Computed values

CuAu-ordered InGaSb2 (P-4m2) by B3LYP (remark: doubtful: the run may have ended in a false, metastable or unconverged electronic or spin state) => calculated band gap 0.44 eV [experimental value: Ga0.5In0.5Sb (alloy, F-43m): band gap = 0.43 eV]
InSb (P63mc), on the lattice of GaSb by PBE0 => calculated smallest direct gap 1.704 eV [experimental value: unstrained InSb (zincblende, F-43m): band gap = 0.17 eV (300 K)]
platinum (Pt) by EAM (force field) => volume 15.1 Å³ per atom [experimental value: volume = 15.08 Å³/atom (diffraction)]
Fe2BiAsO6 (R3), +2% (0001) biaxial strain by DFT (PBEsol) => volume 12.0 Å³ per atom
ScInGa2O6 (P-3m1) by MACE-MPA-0+D3(BJ) (machine-learned potential) => lowest optical phonon at the zone centre (negative if imaginary) 94.73 cm⁻¹
Cu2InAlO4 (P-3m1) by WC => calculated band gap 0.59 eV
La2Au4AgGa (R-3m) by MACE-MPA-0 (machine-learned potential) => lowest optical phonon at the zone centre (negative if imaginary) 10.18 cm⁻¹
half-Heusler ScAuSn, uniaxially strained by -1.5% along [001] by CHGNet 0.3.0+D3(BJ) (machine-learned potential) => volume 22.0 Å³ per atom [experimental value: unstrained ScAuSn (F-43m): volume = 22.04 Å³/atom (diffraction)]
In4AlP2Sb3 (Imm2) by DFT-LDA (remark: doubtful: it includes the strain energy of another functional's geometry) => formation energy -0.12 eV per atom
SnZr3S2Se6 (Pm) by PET-MAD-S 1.6+D3(BJ) (machine-learned potential) => volume 25.1 Å³ per atom
GaAl3O6 (R-3), +2% biaxial strain in the (0001) plane, other dimensions held by PBE0@PBE => calculated smallest direct gap 6.471 eV [experimental value: GaAl3O6 (alloy, R-3c): band gap = 7.88 eV (film, XPS energy-loss onset)]
TiSi2O6 (C2), -0.75% (001) biaxial strain by DFT-LDA => calculated smallest direct gap 4.487 eV
nickel disilicide (NiSi2) (Fm-3m) by PET-MAD-S 1.6 (machine-learned potential) => volume 12.9 Å³ per atom [experimental value: volume = 13.17 Å³/atom (diffraction)]
M'-LuTaO4 (P2/c), +0.5% uniaxial strain along [010] by LAK => hole mass (harmonic mean over directions) 2.141 m_e
TaSi7C4Ge4 (P3m1) by rev-vdW-DF2 => density 4.989 g/cm³, mean distance to the nearest neighbour 2.128 Å, lattice constant a 3.034 Å, lattice constant c 29.90 Å, mean distance from the Ta site to its 10 nearest neighbours 2.904 Å
Ga (Im-3m) by DFT (PBEsol) => volume 18.1 Å³ per atom [experimental value: Ga (Cmcm): volume = 18.63 Å³/atom (220 K, diffraction)]
3R-tungsten(IV) sulfide (R3m), 4.5 GPa by PBE+D3(BJ) => lattice constant a 3.125 Å, lattice constant c 17.31 Å, density 8.438 g/cm³, mean distance to the nearest neighbour 2.394 Å, shortest distance from S to its first shell of neighbours 2.393 Å, longest distance from S to its first shell of neighbours 2.395 Å [experimental value: WS2 (3R, R3m) at ambient pressure: a = 3.162, c = 18.5 Å, density = 7.73 g/cm³]
MoV3O8 (Cm) by vdW-DF-C09 => volume 11.3 Å³ per atom
LiCuIn2Se4 (I-4) by DFT-LDA => calculated band gap 0.50 eV [experimental value: LiCuIn2Se4 (alloy, I-42d): band gap = 1.5 eV]
Ni8CO (P4/mmm), spin-unpolarized by DFT (PBE) => density of states within about 0.2 eV of the Fermi level 1.548 states/eV per atom
Fe2Co2PdNi3 (Pmm2), +2% biaxial strain in the (001) plane by DFT (PBE) => calculated band gap 0.00 eV
ordered Hf0.5Zr0.5O2 (P-4m2), 12 GPa by HSE06@PBE => calculated smallest direct gap 6.494 eV
NbSe2F (P4/mmm) by SevenNet-l3i5 (machine-learned potential) => lowest optical phonon at the zone centre (negative if imaginary) -93.53 cm⁻¹
SmCo2Ge2 (I4/mmm), -2.4% biaxial strain in the (001) plane by DFT (PBEsol) => density of states within about 0.2 eV of the Fermi level 1.909 states/eV per atom, spin polarisation near the Fermi level 74.80 %, largest spin moment on one atom 5.375 μB, energy relative to the unstrained cell 12.19 meV/atom, mean in-plane stress, positive in tension -5.035 GPa